Crystal; Space group; Case; measured; Theory; Remark; Electron affinity [eV]
(100)-oriented antiferrodistortive SrTiO₃ surface; -; 5.5 Å film; SrTiO3 (Pm-3m): electron affinity = 3.9 eV; GGA-PBEsol; -; 2.39
(112̄0)-oriented ScCuS₂ surface; P3m1; 7.5 Å film; -; GGA-PBE; -; 3.62
W₂S₃Se; Pmn2₁; ultrathin sheet, 1 layer; -; PBE+D3(BJ); doubtful; 3.90
(110)-oriented diamond-cubic Ge surface; -; 4.0 Å film, hydrogen-capped; -; BLYP; -; 2.93
(100)-oriented Pb₃SSe₂ surface; Immm; 4.3 Å film; -; GGA-PBEsol; -; 3.22
(100)-oriented BVS₄ surface; I4̄; 5.1 Å film; -; HSE06; -; 4.82
Ge₃H; -; ultrathin sheet, with Br for the outermost H; -; r²SCAN; -; 5.44
(112̄0)-oriented wurtzite GaP surface; -; 5.7 Å film; GaP (F-43m): electron affinity = 4 eV (300 K); GGA-PBEsol; -; 4.65
In₆Se₅S; Cm; ultrathin sheet, 2 layers; -; PBE+D3(BJ); doubtful; 4.66
zinc-blende GaSb; F-43m; (110) surface, 10.7 Å film; electron affinity = 4.06 eV (single crystal, (110) face, photoelectric threshold minus gap); LDA; -; 4.29
GaAlP2; R3m; (11-20) surface, 9.6 Å film; -; GGA-PBE; -; 4.65
ScAlN2; P3m1; (11-20) surface, 10.0 Å film; -; LDA; -; 2.07
ZrO2; Pca21; (010) surface, 10.1 Å film; ZrO2 (phase not stated): electron affinity = 2.4 eV; GGA-PBEsol; -; 3.75
SnGeO4; P21/c; (001) surface, 7.4 Å film; -; RPBE; -; 6.18
(110)-oriented zinc-blende CdO surface; -; 9.0 Å film; -; GGA-PBEsol; -; 5.25
Al₆Se₅S; -; ultrathin sheet; -; PW91; -; 3.91
(010)-oriented Ge₅S₂Te₃ surface; Cm; 8.0 Å film; -; HSE06@PBE; -; 3.79
(110)-oriented rock-salt PbTe surface; Fm3̄m; 9.1 Å film; PbTe (cubic, Fm-3m): electron affinity = 4.6 eV (298 K); GGA-PBEsol; -; 3.94
(112̄0)-oriented Li₂FCl surface; P3m1; 14.2 Å film; -; optB88-vdW; -; 2.17
(0001)-oriented hexagonal LaCl₃ surface; -; 4.3 Å film; -; HSE06; -; 2.61
(112̄0)-oriented MgSiN₂ surface; P3m1; 10.8 Å film; -; HSE06@PBE; -; 2.50
(010)-oriented In₂Ga₂P₃Bi surface; Cm; 6.1 Å film; -; GGA-PBEsol; -; 4.64
rock-salt RbF; Fm-3m; (001) surface, 11.5 Å film; -; PBE+D3(BJ); -; 0.83
Ga₂SeS; P3m1; ultrathin sheet, 3 layers; -; PBE+D3(BJ); doubtful; 4.10
α-GeSe; Pnma; sheet, 4 layers; GeSe (Pnma): electron affinity = 4.27 eV (ionisation energy less the band gap); LDA; -; 4.04
Ge3N4; -; (0001) film, about 8 Å thick; -; LDA; -; 5.58
(110)-oriented HfTiO₄ surface; I4₁md; 9.4 Å film; -; HSE06; -; 4.05
BiSb3Se2Te4; Cm; sheet, 1 layer; -; PBE+D3(BJ); -; 4.31
(0001)-oriented beta-Si₃N₄ surface; P6₃/m; 4.4 Å film; Si3N4 (amorphous): electron affinity = 2.1 eV; PBE0@PBE; -; 3.72
Cd₂SnO₄; -; (010) slab, about 10 Å thick, with Mg for the outermost Cd; -; GGA-PBEsol; -; 5.14
(110)-oriented rutile TiO₂ surface; -; 9.7 Å film; TiO2 (rutile, P42/mnm): electron affinity = 4 eV (single crystal, vacuum-reduced n-type, derived using Au work function 4.9 eV, Au Schottky barrier height); PBE0+D3(BJ)-ATM; -; 5.19
HgTe; -; (110) slab, about 7 Å thick; -; GGA-PBE; -; 4.22